Computed values

TM gives a neutral vacant germanium site (next to 1 C) in monoclinic Ge3Si8C [Cm] (36-site supercell) a mean density of states in a window of roughly ±0.4 eV centred on EF of 0.170 states/eV per atom.
DFT (PBEsol) predicts that Rb2AcOsO6 [Fm-3m] has a mean density of states in a window of roughly ±0.4 eV centred on EF of 0.472 states/eV per atom.
HSE06 hybrid DFT predicts that sulfur replacing arsenic (site 2 of 2) in trigonal Ga6PAs5 [P31m] (sublattice concentration 1/15) has a computed width of the largest electronic gap close to EF of 1.225 eV and a computed gap between the highest occupied and lowest unoccupied levels of 0.000 eV.
SevenNet-l3i5 (machine-learned potential) predicts that tetragonal Sc3SnO [P4/mbm] (remark: doubtful) has a lowest ω_opt(Γ) (< 0 if imaginary) of 128.0 1/cm.
r2SCAN meta-GGA predicts that tetragonal GdAu2Si2 [I4/mmm] has a volume of 18.6 Å3/atom. Experimentally, it has a volume of 18.30 Å³/atom (diffraction).
DFT (PBEsol) gives tetragonal La3Ni2N3P2 [I4/mmm] a mean density of states in a window of roughly ±0.4 eV centred on EF of 0.318 states/eV per atom.
r²SCAN+SOC gives the (010) surface of monoclinic ZrWMoN2 [Cc] (slab thickness = 7.8 Å) a work function Φ of 3.30 eV.
PET-OMat-S (machine-learned potential) predicts that Fe2Pd2Ni5 [C2/m] has a volume of 12.1 Å3/atom.
r2SCAN meta-GGA predicts that GaInAs2 [Pmc21] has a computed smallest valence-to-conduction band gap at the same k-point of 0.343 eV. In experiments on Ga0.5In0.5As (alloy, F-43m), the band gap is 0.81 eV.
HSE06 hybrid DFT gives monoclinic Sc5GeS5 [C2/m] a mean density of states in a window of roughly ±0.4 eV centred on EF of 0.179 states/eV per atom.
HISS predicts that hexagonal MgCu2 [P63/mmc] has a computed band gap Eg of 0.00 eV. Experimentally, MgCu2 (Fd-3m) has a band gap of 0 eV (metallic, no gap).
HSE06 hybrid DFT gives a neutral Li interstitial in Tl2CrFeF6 [I4/mmm] (30-atom cell) (remark: doubtful: the moment doesn't fit the electron count, so bands are partly filled on this k-mesh) a computed width of the largest electronic gap close to EF of 2.385 eV, a computed gap between the highest occupied and lowest unoccupied levels of 0.000 eV, a total spin magnetic moment of the cell of 23.75 Bohr magnetons and a highest spin moment of any atom of 3.746 Bohr magnetons.